Calculations on Cu on the Sn site (Cu_Sn) (site 1 of 2) in Cd1 Sn3 Te4 (P4/mmm) (1/12 substitution) with r2SCAN meta-GGA (remark: doubtful: the cells may differ in a second way, such as a distortion that only some of them made, so their differences needn't come from the stated change) yield a lattice parameter a of 4.491 angstrom, a lattice parameter c of 12.44 angstrom and a per-atom volume change ΔV/V0 of 0.604 %.

Calculations on Ba on the Cs site (Ba_Cs) (site 2 of 2) in As2 Cl9 Cs3 (P-3m1) (1/6 substitution) with DD-RSH-CAM yield a computed largest Eg near the Fermi energy of 3.281 eV, a computed energy separation between the highest filled and lowest empty states of 3.281 eV, a total spin magnetic moment of the cell of 1 Bohr magnetons and a maximum local spin moment of 0.421 Bohr magnetons.

Calculations on Al3 Ga2 N4 P1 (I-4m2) with GGA-PBEsol yield a formation energy of -0.91 eV/atom.

Calculations on Ge2 Li4 O3 S3 (P1) with GGA-PBEsol yield a formation energy referenced to the Imm2 phases of Li2GeO3 and Li2GeS3 of 126.2 meV/atom.

Calculations on a neutral S-on-Se antisite (S_Se) (site 2 of 4) in Ge2 S1 Se1 (Cm) (48-atom supercell) with HISS yield a computed largest Eg near the Fermi energy of 0.611 eV and a computed energy separation between the highest filled and lowest empty states of 0.611 eV. Experimentally, undoped Ge2 S1 Se1 (alloy, Pnma) has a band gap of 1.28 eV (optical absorption).

Calculations on Ge on the Sb site (Ge_Sb) in Ga3 In1 P3 Sb1 (Pmm2) (1/4 substitution) with r2SCAN meta-GGA yield an energy of substitution of 0.14 eV.

Calculations on a neutral native Mg interstitial (Mg_i) in Cr4 Mg1 Mn1 Se8 (F-43m) (28 atoms per supercell, pure elements as reference) with PET-OMat-S (machine-learned potential) yield a ΔEf of -0.08 eV.

Calculations on a (110) slab of In5 Ir1 Rh4 (P4/mmm) (8.8 Å thin film) with GGA-PBEsol yield a specific surface energy of 1.44 J/m².

Calculations on Ag4 Al7 Cu2 In1 (Cm) (middle dopant–dopant configuration) with r²SCAN+SOC yield a density of states within about 0.4 eV of the Fermi energy of 0.323 states/eV per atom.

Calculations on a sheet of Tl2O (R-3m) (2 layers) with r²SCAN+rVV10 yield an ionization potential (IP) of 4.94 eV.

With GGA-PBEsol, we obtain for a neutral O-site vacancy (V_O) (site 6 of 6) in O6 Pb1 Sr1 Ti2 (C2/m) (40 atoms per supercell, pure elements as reference) (remark: doubtful: it relaxed to a cell whose proportions differ from the given one's by over 8%) a ΔEf of 4.08 eV.

Calculations on the (11-20) surface of MgGeSb2 (P3m1) (8.9 Å film) with r2SCAN meta-GGA yield an ionization potential (IP) of 4.92 eV.

With SG4, we obtain for Pd5 Te2 (C2/m) a computed band gap of 0.00 eV.

Calculations on Mg on the In site (Mg_In) in In4 Ni1 Pd1 (Fmmm) (1/16 substitution) with r2SCAN meta-GGA yield a density of states within about 0.4 eV of the Fermi energy of 0.422 states/eV per atom.

With mBEEF, we obtain for Mn1 Pd6 Pt1 Rh1 (Cm) (remark: not the ground state; doubtful: it includes the strain energy of another functional's geometry) a formation energy of -0.16 eV/atom.

Calculations on Al1 O6 Ta1 Zr1 (P4_2nm) with r2SCAN meta-GGA yield an electron band mass of 1.22 mₑ.